First-principles data

The (010) surface of YNbO4 (space group P2/c) (10.8 Å film) was studied in HSEsol, where its calculated electronic band gap equals 4.8 eV. Experimentally, bulk YNbO4 (monoclinic fergusonite, C2/c) has a band gap of 4.55 eV (powder, UV-vis diffuse reflectance).
A (101̄0)-oriented slab of La₆In₂Sb (roughly 8 angstroms thick, using the ordered phase's crystallographic axes, outermost indium atoms replaced by zinc) was studied in HSE06, where its calculated electronic band gap equals 0.0 eV.
the Cd₄ZnSe₂Te₃(112̄0) surface (space group R3m) (8.8 Å thick film) was studied in HSE06, where its calculated electronic band gap equals 2.2 eV.
Within PBEsol, the HfTiN(001) surface (space group C2/m) (19.4 Å thick film) is found to have a calculated electronic band gap of 0.0 eV.
Within HSE06, the SrAg₂GeSi(100) surface (space group I4mm) (8.7 Å thick film) is found to have a calculated electronic band gap of 0.0 eV.
Within PBEsol, Ag₂In₂STe₂Se (space group C2) (remark: doubtful: the gap is so narrow that the bands may be crossed or inverted) is found to have a calculated electronic band gap of 0.1 eV.
The (100) surface of SrZnO2 (space group Pna21) (9.4 Å film) was studied in r²SCAN, where its calculated electronic band gap equals 2.3 eV. In the lab, SrZnO2 (Pnma) shows a band gap of 3.95 eV (nanostructure, optical absorption edge).
Within HSE06, the Hf₂Ti₄In₃(100) surface (space group C2/m) (20.7 Å thick film) is found to have a calculated electronic band gap of 0.0 eV.
The (10-10) surface of Zn3S2Se (space group P31m) (11.5 Å film) was studied in HSE06, where its calculated electronic band gap equals 3.3 eV.
the TaPd₃(001) surface (space group Pmmn) (4.8 Å thick film) was studied in PBEsol, where its calculated electronic band gap equals 0.0 eV.
Within HSE06, a (100)-oriented slab of CaPdBi (roughly 11 angstroms thick, using the ordered phase's crystallographic axes, outermost bismuth atoms replaced by zinc) is found to have a calculated electronic band gap of 0.0 eV.
Within SG4, Cs₂InBr₅ (space group I4mm) is found to have a calculated electronic band gap of 2.7 eV.
the InBiTe₂(112̄0) surface (space group R3m) (13.1 Å thick film) was studied in HISS, where its calculated electronic band gap equals 1.1 eV.
ZrTi₂Nb₂N₅ (space group I4mm) was studied in HSE06, where its calculated electronic band gap equals 0.0 eV.
Within r²SCAN, the Mg₅CdS₆(010) surface (space group C2/m) (11.1 Å thick film) is found to have a calculated electronic band gap of 2.1 eV.
Within TM, Hf3Zr3Fe8In2 (space group Cm) is found to have a calculated electronic band gap of 0.0 eV.